DFT results

KPb2Cl5 [P21/c]; MS2 (remark: it relaxed far from the starting structure); cell parameter a: 8.827 Å; cell parameter along the b axis: 7.961 Å; c-axis lattice parameter: 12.546 Å; lattice angle β: 90.01 °
helvine (Be3Mn4O12SSi3); r2SCAN+U; cell parameter a: 8.296 Å; vs observed: a = 8.25 Å (helvine)
tetragonal Heusler FeRh2Sn; BLYP; cell parameter a: 4.225 Å; c-axis lattice parameter: 7.192 Å; vs observed: a = 4.15, c = 6.912 Å (tetragonally distorted Heusler, 293 K)
PrAlO3 [R-3c]; HSE06+D3; cell parameter a: 5.297 Å; c-axis lattice parameter: 12.852 Å; vs observed: a = 5.334, c = 12.984 Å (neutron powder diffraction)
NaCl-type STh; r2SCANh; cell parameter a: 5.714 Å; vs observed: a = 5.69 Å (B1)
cristobalite-type BPO4 [I-4]; MS2; cell parameter a: 4.347 Å; c-axis lattice parameter: 6.625 Å; vs observed: a = 4.345, c = 6.641 Å (powder, 295 K, X-ray diffraction)
orthorhombic AsZn; PBE0; cell parameter a: 5.669 Å; cell parameter along the b axis: 7.296 Å; c-axis lattice parameter: 7.593 Å; vs observed: a = 5.677, b = 7.28, c = 7.559 Å (X-ray diffraction, on the paper's own axes)
cubic INa [Fm-3m, no. 225]; RPBE; cell parameter a: 6.704 Å; vs observed: a = 6.47 Å (fcc, 298 K)
skutterudite CeFe4P12; revPBE; cell parameter a: 7.820 Å; vs observed: a = 7.792 Å (filled skutterudite, X-ray diffraction)
Heusler Pd2TiSn [Fm-3m]; PBE+D3; cell parameter a: 6.384 Å; vs observed: a = 6.335 Å (cubic MnCu2Al-type full Heusler, 300 K, powder XRD)
K2S [Fm-3m]; MS2; cell parameter a: 7.384 Å; vs observed: a = 7.406 Å (cubic)
rhombohedral MnPSe3 [R-3, no. 148]; rev-vdW-DF2; cell parameter a: 6.349 Å; c-axis lattice parameter: 19.764 Å; vs observed: a = 6.387, c = 19.996 Å (rhombohedral layered van der Waals, hexagonal setting, diffraction)
orthorhombic PS4Tl3 [Pnma, no. 62]; optB88-vdW; cell parameter a: 8.872 Å; cell parameter along the b axis: 10.889 Å; c-axis lattice parameter: 9.094 Å; vs observed: a = 8.733, b = 10.849, c = 8.959 Å (diffraction, on the paper's own axes)
α-Ti [P63/mmc]; optB88-vdW; cell parameter a: 2.920 Å; c-axis lattice parameter: 4.620 Å; vs observed: a = 2.95 Å (α, 298 K)
cubic MnO4V2; PBEsol; cell parameter a: 8.337 Å; vs observed: a = 8.522 Å (cubic spinel, 298 K)
NaTl-type AlLi; rev-vdW-DF2; cell parameter a: 6.343 Å; vs observed: a = 6.37 Å (δ, cubic)
sphalerite-type CdTe; vdW-DF3-opt2; cell parameter a: 6.542 Å; vs observed: a = 6.477 Å (sphalerite, 298 K)
α-O8P2Sr3; vdW-DF2; cell parameter a: 5.519 Å; c-axis lattice parameter: 20.168 Å; vs observed: a = 5.388, c = 19.786 Å (palmierite)
rhombohedral Co3S2Sn2 [R-3m, no. 166]; r2SCAN+rVV10; cell parameter a: 5.334 Å; c-axis lattice parameter: 12.967 Å; vs observed: a = 5.375, c = 13.189 Å (powder XRD)
CaFeSi2O6 [C2/c]; revTPSS; cell parameter a: 9.928 Å; cell parameter along the b axis: 8.964 Å; c-axis lattice parameter: 5.225 Å; lattice angle β: 104.11 °; vs observed: a = 9.851, b = 9.021, c = 5.252 Å (powder XRD, on the paper's own axes)
fcc Cs; revPBE; cell parameter a: 8.035 Å
rhombohedral F3Ga [R-3c, no. 167]; vdW-DF-cx; cell parameter a: 4.931 Å; c-axis lattice parameter: 13.230 Å; vs observed: a = 5, c = 12.97 Å (VF3 type)
HgIn2Se4 [I-4]; HSEsol; cell parameter a: 5.856 Å; c-axis lattice parameter: 11.509 Å; vs observed: a = 5.764, c = 11.8 Å (diffraction)
NaAsSe2 [Pbca]; vdW-DF-cx; cell parameter a: 5.798 Å; cell parameter along the b axis: 24.148 Å; c-axis lattice parameter: 11.821 Å; vs observed: a = 5.83, b = 24.27, c = 11.82 Å (diffraction, on the paper's own axes)
monoclinic Hg2O4S [P2/c, no. 13]; B3LYP; cell parameter a: 6.317 Å; cell parameter along the b axis: 4.715 Å; c-axis lattice parameter: 8.710 Å; lattice angle β: 93.32 °; vs observed: a = 6.277, b = 4.429, c = 8.36 Å (single crystal, 295 K, single-crystal X-ray diffraction, on the paper's own axes)
orthorhombic Ga2Ru [Fddd, no. 70]; PBEsol; cell parameter a: 4.719 Å; cell parameter along the b axis: 8.145 Å; c-axis lattice parameter: 8.668 Å; vs observed: a = 8.19, c = 8.712 Å (orthorhombic TiSi2 type, ceramic, powder XRD, on the paper's own axes)
L21 MnRu2Si; PBEsol; cell parameter a: 5.845 Å; vs observed: a = 5.887 Å (powder)
α-MoO3 [Pnma, no. 62]; HSE06+D3 (remark: D3 may have made this false); cell parameter a: 14.159 Å; cell parameter along the b axis: 3.653 Å; c-axis lattice parameter: 3.889 Å; vs observed: a = 13.864, b = 3.698, c = 3.958 Å (powder X-ray diffraction, on the paper's own axes)
Si-wadeite (K2O9Si4); optB86b-vdW; cell parameter a: 6.624 Å; c-axis lattice parameter: 9.590 Å; vs observed: a = 6.612, c = 9.51 Å (diffraction)
orthorhombic CaO3Sn; LDA; cell parameter a: 5.637 Å; cell parameter along the b axis: 7.804 Å; c-axis lattice parameter: 5.442 Å; vs observed: a = 3.92 Å (perovskite, cubic or pseudocubic perovskite cell, on the paper's own axes)
half-Heusler CoSbZr; PBE0; cell parameter a: 6.028 Å; vs observed: a = 6.068 Å (MgAgAs type (half-Heusler))
rock-salt NiO; revTPSS; cell parameter a: 4.156 Å; vs observed: a = 4.177 Å (undoped)